DFT results

compound & symmetry & case & functional & mean atomic volume [A^3/atom] & observed \\
\hline
NiCuZn$_{2}$ & #47 & (010) in-plane biaxial strain of +1.2% & PET-OMat-S (machine-learned potential) & 12.5 & - \\
monoclinic zirconium(IV) oxide & #14 & (001) in-plane biaxial strain of -3% & rigid-ion Morse (force field) & 11.5 & unstrained ZrO2 (P21/c): volume 11.72 Å³/atom (diffraction) \\
Li$_{3}$Cr$_{2}$Zn$_{3}$ & #99 & - & DFT-PBE & 15.8 & - \\
LuYN2 & P-6m2 & at 5 GPa & MACE-MPA-0 (machine-learned potential) & 16.0 & - \\
ZrCuSi$_{2}$ & #129 & - & PET-OMat-S (machine-learned potential) & 15.5 & - \\
HfZrW$_{2}$Mo$_{2}$ & #44 & - & DFT-PBEsol & 17.9 & - \\
KCdSb & #129 & uniaxially strained by -1.5% along [110] & SevenNet-0+D3(BJ) (machine-learned potential) & 31.0 & - \\
TaNb$_{2}$N$_{3}$ & #187 & (0001) in-plane biaxial strain of +3% & revTPSS & 11.5 & - \\
GaAl2B3Sb6 & P3m1 & - & AM05 & 23.2 & - \\
Ta$_{2}$NbN$_{3}$ & #174 & (10-10) in-plane biaxial strain of -0.75% & SevenNet-l3i5 (machine-learned potential) & 11.6 & - \\
Ni2GeSi & Pmn21 & +2% biaxial strain in the (001) plane & SevenNet-l3i5 (machine-learned potential) & 13.0 & - \\
HfO2 & P42/nmc & - & DFT (LDA) & 10.6 & HfO2 (P21/c): volume 11.53 Å³/atom (diffraction) \\
Au$_{3}$In$_{3}$N$_{2}$Sb$_{2}$ & #99 & - & DFT-PBEsol & 20.1 & - \\
CuAu-ordered GaInSb$_{2}$ & #115 & - & DFT-PBE & 33.6 & - \\
FeCo$_{2}$Mn & #12 & - & DFT-PBEsol & 10.9 & - \\
Cd4HgSe5 & R3m & - & Stillinger-Weber (force field) & 27.8 & - \\
zinc-blende BeS & F-43m & - & DFT-PBEsol & 14.1 & - \\
PrAlO3 & R-3c & - & PET-OMat-S (machine-learned potential) & 11.0 & volume 10.78 Å³/atom (diffraction) \\
NbMoS$_{2}$Se$_{2}$ & #187 & (0001) in-plane biaxial strain of +1.5% & rev-vdW-DF2 & 20.3 & - \\
Ga$_{3}$P$_{2}$As & #115 & uniaxially strained by +1.5% along [100] & DFT-PBEsol & 21.1 & - \\
Hf$_{3}$Zr$_{3}$AlPb & #148 & - & DFT-PBEsol & 21.0 & - \\
CaCu5-type lanthanum pentanickel & #191 & (0001) in-plane biaxial strain of -0.5% & CHGNet 0.3.0 (machine-learned potential) & 14.1 & unstrained LaNi5 (P6/mmm): volume 14.46 Å³/atom (diffraction) \\
InGaS$_{2}$ & #187 & - & MACE-MPA-0+D3(BJ) (machine-learned potential) & 24.1 & - \\
copper gallium ditelluride (CuGaTe$_{2}$) & #166 & - & PET-MAD-S 1.6 (machine-learned potential) & 22.7 & - \\